M-YTaO4 [C2/c] / vdW-DF / formation energy from the elements: -3.5 eV atom⁻¹ [observed: formation enthalpy -2067 kJ/mol (powder, 298 K, oxide melt solution calorimetry)]
TiGeC2 [P3m1, no. 156] / PBEsol / hole conductivity effective mass (directional harmonic mean): 1.284 m_0
HfWN2 [P-6, no. 174] / r²SCAN / mean atomic volume: 12 A^3/atom
wurtzite InAs, +2.4% biaxial strain in the (11-20) plane / r2SCAN+D3(BJ) / strain energy: 10.34 meV atom⁻¹ / half-trace of the in-plane stress tensor (compression negative): 2.593 GPa
ZrC [Fm-3m, no. 225], on the lattice of TaC / PW91 / calculated band gap: 0.0 eV
CuAlSi2O6 [C2/c, no. 15] / PBEsol / lattice parameter a: 10.66 angstrom / lattice parameter b: 11.10 angstrom / length of lattice vector c: 5.316 angstrom / mass density: 2.928 g cm⁻³ / mean distance to the closest neighbouring atom: 1.655 angstrom / cell angle beta (conventional cell): 119.0 degrees
BaPd2As2 [C2/m, no. 12] / revTPSS (remark: doubtful: it includes the strain energy of another functional's geometry) / formation energy from the elements: -0.7 eV atom⁻¹
Ba2FeMoSe6 [I4/m, no. 87], at 6 GPa / PBEsol (remark: doubtful) / magnetization M: 0.2 Bohr magnetons per atom
SrLaGaO4 [I4mm, no. 107], +0.75% biaxial strain in the (110) plane / HSE06@PBE / calculated band gap: 5.2 eV
ordered CdS0.5Se0.5 [P-4m2, no. 115] / PBEsol / compression modulus: 58 GPa
TiO2 [Pca2_1, no. 29], on the lattice of HfO2 / PBEsol+U / calculated band gap: 2.3 eV [observed: unstrained TiO2 (phase not stated): band gap 3.0 eV (298 K)]
WNb3 [P4/mmm, no. 123], +1.6% biaxial strain in the (100) plane / PBEsol / length of lattice vector c: 3.289 angstrom / mass density: 11.22 g cm⁻³ / mean distance to the closest neighbouring atom: 2.777 angstrom / distance from tungsten to the closest atom in its first coordination shell: 2.777 angstrom / longest W bond length in the first coordination shell: 2.847 angstrom / strain perpendicular to the (100) plane: -2.150 %
Ti2Hf2VN5 [I4mm, no. 107] / PBEsol / formation energy from the elements: -1.8 eV atom⁻¹
Cd6S2SeTe3 [Cm] / PBE+D3 / hole conductivity effective mass (directional harmonic mean): 0.212 m_0
W7Mo [C2/m], +0.8% uniaxial strain along [010] / PBE / lattice parameter a: 5.493 angstrom / lattice parameter b: 9.062 angstrom / length of lattice vector c: 5.497 angstrom / mass density: 17.80 g cm⁻³ / mean distance to the closest neighbouring atom: 2.747 angstrom / distance from tungsten to the closest atom in its first coordination shell: 2.747 angstrom
TlI [F-43m, no. 216] / PET-MAD-S 1.6 (machine-learned potential) (remark: doubtful: it includes the strain energy of another functional's geometry) / energy relative to the CsCl-type phase: 143.2 meV atom⁻¹